Within r2SCAN, a neutral Ba vacancy in BaMgCdTe3 (Cmcm) (Ba-rich conditions) is found to have an energy of formation of 5.23 eV.

CuZn2GaTe4 (I-4) was studied in HSE06 with spin-orbit coupling, where its HSE06 direct–fundamental gap difference including SOC equals 0.00 eV and its SOC-induced band gap narrowing (HSE06) equals 0.27 eV.

Experiment gives MgGeO3 (C2/c) a volume of 10.88 Å³/atom (293 K, diffraction). Within r2SCAN, post-perovskite MgGeO3 (Cmcm) is found to have an average volume per atom of 9.1 A^3/atom.

Within HSE06, Ce4FeCo3Si4 (P-42m) is found to have a calculated energy gap of 0.00 eV.

Co3NiSi10 (P-3m1) was studied in r2SCAN, where its average volume per atom equals 13.4 A^3/atom.

LiLa3SiS7 (P6_3) was studied in r²SCAN+rVV10, where its magnetic moment per atom equals 0.00 μ_B/atom.

Within r2SCAN, Rb2Cu2ZrTe4 (C222) is found to have an ion-clamped dielectric constant (r²SCAN) of 6.33.

perovskite CsCdF3 was studied in r²SCAN+rVV10, where its magnetic moment per atom equals 0.00 μ_B/atom.